Computed values

## Ga2TeS, Cd substituting for Ga (next to 1 Ga and 3 Te) in a sheet, 1 in 18
MS-PBEl results
calculated widest DOS gap near the Fermi level E_F: 0.951 eV
calculated E_gap (HOMO-LUMO): 0.000 eV

## BaCu2Sb2Se6 [P-1, no. 2], neutral Cu vacancy, 33-atom cell
DFT-HSE06 results
calculated widest DOS gap near the Fermi level E_F: 1.057 eV
calculated E_gap (HOMO-LUMO): 0.000 eV

## Sn6SiO8 [I-4m2, no. 119], substitutional Bi on the Sn site, 1 in 12
DFT-HSE06 results
remark: doubtful: a hybrid seldom loses a moment, so this one has probably kept a false state from its start
calculated widest DOS gap near the Fermi level E_F: 0.989 eV
calculated E_gap (HOMO-LUMO): 0.000 eV
total magnetic moment per cell: 0.000 μ_B
maximum local spin moment: 0.000 μ_B

## Ge2As2Te5 [P-3m1, no. 164], substitutional Ag on the Te site (next to 3 As), 1 in 20
DFT-HSE06 results
calculated widest DOS gap near the Fermi level E_F: 0.247 eV
calculated E_gap (HOMO-LUMO): 0.000 eV

## ordered BaZr0.5Ti0.5O3 [Fm-3m, no. 225], substitutional Nb on the Zr site, 1 in 4
HISS results
calculated widest DOS gap near the Fermi level E_F: 4.204 eV
calculated E_gap (HOMO-LUMO): 0.000 eV
expt.: undoped BaZr0.5Ti0.5O3 (alloy, Pm-3m): band gap 3.3 eV (diffuse reflectance)

## ordered MoS0.5Se0.75Te0.75 [P1, no. 1], substitutional Br on the Te site (site 3 of 3), 1 in 6
rVV10 results
remark: doubtful: it relaxed to a cell whose proportions differ from the given one's by over 8%
calculated widest DOS gap near the Fermi level E_F: 0.439 eV
calculated E_gap (HOMO-LUMO): 0.000 eV

## Ag3P11 [Cm, no. 8], substitutional Sn on the P site (site 5 of 7), 1 in 22
DFT-HSE06 results
calculated widest DOS gap near the Fermi level E_F: 0.870 eV
calculated E_gap (HOMO-LUMO): 0.000 eV

## Cu2CoSnSe4 [I-42m]
DFT-HSE06 results
calculated widest DOS gap near the Fermi level E_F: 1.051 eV
calculated E_gap (HOMO-LUMO): 1.051 eV
maximum local spin moment: 2.529 μ_B

## ZnSnSi2O7 [C2/c, no. 15]
CAM-B3LYP results
calculated widest DOS gap near the Fermi level E_F: 8.018 eV
calculated E_gap (HOMO-LUMO): 8.018 eV

## zinc-blende InSb [F-43m]
CAM-B3LYP results
calculated widest DOS gap near the Fermi level E_F: 2.797 eV
calculated E_gap (HOMO-LUMO): 2.797 eV
expt.: band gap 0.17 eV (zincblende, 300 K)

## NaInSeTe [Cc, no. 9]
DD-r2SCANH results
calculated widest DOS gap near the Fermi level E_F: 2.853 eV
calculated E_gap (HOMO-LUMO): 2.853 eV

## Cu2HgSiS4 [Pmn2_1, no. 31], substitutional C on the S site (site 3 of 3), 6.25% C
r2SCAN+SOC results
calculated widest DOS gap near the Fermi level E_F: 0.791 eV
calculated E_gap (HOMO-LUMO): 0.129 eV

## KBaCoH6 [F-43m, no. 216], substitutional Rb on the K site, 1 in 8
DFT-PBEsol results
calculated widest DOS gap near the Fermi level E_F: 1.714 eV
calculated E_gap (HOMO-LUMO): 1.714 eV

## Y2NiF8 [C2/m, no. 12], neutral Xe in an interstitial position, 33-atom cell
DFT-r2SCAN results
calculated widest DOS gap near the Fermi level E_F: 2.176 eV
calculated E_gap (HOMO-LUMO): 2.176 eV

## CsK2CdF5 [Immm, no. 71], neutral native K interstitial, 36-atom cell
DFT (LDA) results
calculated widest DOS gap near the Fermi level E_F: 4.124 eV
calculated E_gap (HOMO-LUMO): 0.000 eV

## Cd6Zn2SSe7 [P3m1], neutral Se vacancy (site 5 of 7), 48-atom cell
DFT-HSE06 results
calculated widest DOS gap near the Fermi level E_F: 1.533 eV
calculated E_gap (HOMO-LUMO): 1.533 eV

## Ca4TiN4 [P-1, no. 2]
DFT-HSE06 results
calculated widest DOS gap near the Fermi level E_F: 2.484 eV
calculated E_gap (HOMO-LUMO): 2.484 eV

## KInP [C2/m]
DFT-HSE06 results
calculated widest DOS gap near the Fermi level E_F: 1.138 eV
calculated E_gap (HOMO-LUMO): 1.138 eV

## SrZnOTe [P6_3mc, no. 186], neutral Zn-on-Sr antisite defect, 32-atom cell
DFT-HSE06 results
calculated widest DOS gap near the Fermi level E_F: 2.371 eV
calculated E_gap (HOMO-LUMO): 2.371 eV

## Ga6AlAs5Sb2 [I-4m2, no. 119], neutral As-on-Sb antisite defect, 28-atom cell
PBEsol0 results
calculated widest DOS gap near the Fermi level E_F: 1.464 eV
calculated E_gap (HOMO-LUMO): 1.464 eV

## GeSiN2O [Pc], Cl substituting for O (next to 1 Ge and 1 Si), 1 in 8
DFT-PBEsol results
calculated widest DOS gap near the Fermi level E_F: 1.767 eV
calculated E_gap (HOMO-LUMO): 0.327 eV

## ordered Hg0.125Zn0.875S0.875Te0.125 [Pm, no. 6], neutral Zn vacancy (site 6 of 7), 32-atom cell
DFT-r2SCAN results
calculated widest DOS gap near the Fermi level E_F: 1.254 eV
calculated E_gap (HOMO-LUMO): 0.000 eV

## NaLiBe2P2 [P-3m1], neutral Li vacancy, 54-atom cell
DFT-HSE06 results
remark: doubtful: the k-mesh, or the interpolation on it, may be too coarse
calculated widest DOS gap near the Fermi level E_F: 2.231 eV

## AgCuFe2O4 [P-6m2, no. 187], substitutional Au on the Ag site, 1 in 4
r2SCAN+rVV10 results
calculated widest DOS gap near the Fermi level E_F: 0.508 eV
calculated E_gap (HOMO-LUMO): 0.508 eV

## Cs3As2Cl9 [P-3m1, no. 164], neutral Cs vacancy (site 2 of 2), 28-atom cell
OFR2 results
calculated widest DOS gap near the Fermi level E_F: 2.574 eV
calculated E_gap (HOMO-LUMO): 0.000 eV

## AgC4N3 (silver tricyanomethanide) [Ima2, no. 46]
DFT-HSE06 results
calculated widest DOS gap near the Fermi level E_F: 4.699 eV
calculated E_gap (HOMO-LUMO): 4.699 eV

## Fr2CdSe2 [Ibam, no. 72], neutral Se vacancy, 30-atom cell
DFT-PBEsol results
calculated widest DOS gap near the Fermi level E_F: 1.069 eV
calculated E_gap (HOMO-LUMO): 1.069 eV

## Sr4HgSn2 [R-3m, no. 166]
r2SCAN+rVV10 results
calculated widest DOS gap near the Fermi level E_F: 0.223 eV
calculated E_gap (HOMO-LUMO): 0.223 eV

## NaO (sodium peroxide) [Cmce, no. 64]
DFT-HSE06 results
calculated widest DOS gap near the Fermi level E_F: 4.468 eV
calculated E_gap (HOMO-LUMO): 4.468 eV

## Pb2Bi2S3Po2 [P-3m1, no. 164]
r2SCAN+rVV10 results
calculated widest DOS gap near the Fermi level E_F: 0.448 eV
calculated E_gap (HOMO-LUMO): 0.448 eV

## AgBC4N4 (silver tetracyanoborate) [P-43m, no. 215], substitutional Al on the C site, 1 in 16
DD-RSH-CAM results
remark: doubtful
calculated widest DOS gap near the Fermi level E_F: 4.986 eV

## Cu2ZnGeS2Te2 [C2, no. 5]
DFT-HSE06 results
calculated widest DOS gap near the Fermi level E_F: 1.049 eV
calculated E_gap (HOMO-LUMO): 1.049 eV